CdSiAs₂ (cadmium silicon diarsenide) (space group I4̄2d), same cell size and shape as ZnSiAs₂; HSE06@PBE; calculated VBM–CBM gap 1.92 eV [experimental value: unstrained CdSiAs2 (I-42d): band gap 1.6 eV]
ordered Hf₀.₅Ti₀.₅O₂ (space group R3̄m), same cell size and shape as HfZrO₄; optB88-vdW; calculated VBM–CBM gap 1.38 eV [experimental value: Hf0.5Ti0.5O2 (orthorhombic, Pbcn): optical gap 3.42 eV (film, annealed, indirect allowed transition, XPS Hf:Ti 0.38:0.62, optical absorption)]
ordered Hf₀.₂₅Zr₀.₂₅Ti₀.₅Se₂ (space group P422); PBEsol+U (remark: doubtful: so small a gap may close between the k-points); calculated VBM–CBM gap 0.04 eV
ordered WSe₀.₅Te₁.₅ (space group Pm), -1.5% strain applied along the [010] axis; LDA; calculated VBM–CBM gap 0.00 eV
Heusler GeMnNi₂, at a pressure of 7.5 GPa; PBEsol; calculated VBM–CBM gap 0.00 eV
RuB₂ (ruthenium diboride) (space group Pmmn), +2% strain applied along the [001] axis; AM05; calculated VBM–CBM gap 0.00 eV [experimental value: unstrained RuB2 (orthorhombic layered, puckered boron honeycomb, Pmmn): band gap 0 eV (metallic, no gap)]
As₃Ga₂In₄P₃ (space group Cm), shear strain of +3.6% between the [001] and [010] directions; HSE06+D3(BJ); calculated VBM–CBM gap 0.96 eV
Cd3Ga2SnO8 (space group Cm), +2% biaxial strain in the (100) plane; revTPSS; calculated VBM–CBM gap 0.42 eV
AlGa3O6 (space group Cm), +1.5% biaxial strain in the (001) plane, other dimensions held; LDA; calculated VBM–CBM gap 2.42 eV [experimental value: Al0.5Ga1.5O3 (alloy, monoclinic beta, C2/m): band gap 5.15 eV (film, XPS energy loss onset)]
CoNi₄Si₁₀ (space group Immm), +1% (010) biaxial strain; PBEsol; calculated VBM–CBM gap 0.00 eV
HfSiO₄ (hafnium orthosilicate) (space group F4̄3m); GW (G0W0 from PBE); calculated VBM–CBM gap 6.94 eV [experimental value: HfSiO4 (amorphous): band gap 6.0 eV]
rock-salt lithium chloride (space group Fm3̄m), at a pressure of 3 GPa; GW (G0W0 from LDA); calculated VBM–CBM gap 9.50 eV [experimental value: LiCl (NaCl structure, Fm-3m) at ambient pressure: band gap 9.4 eV]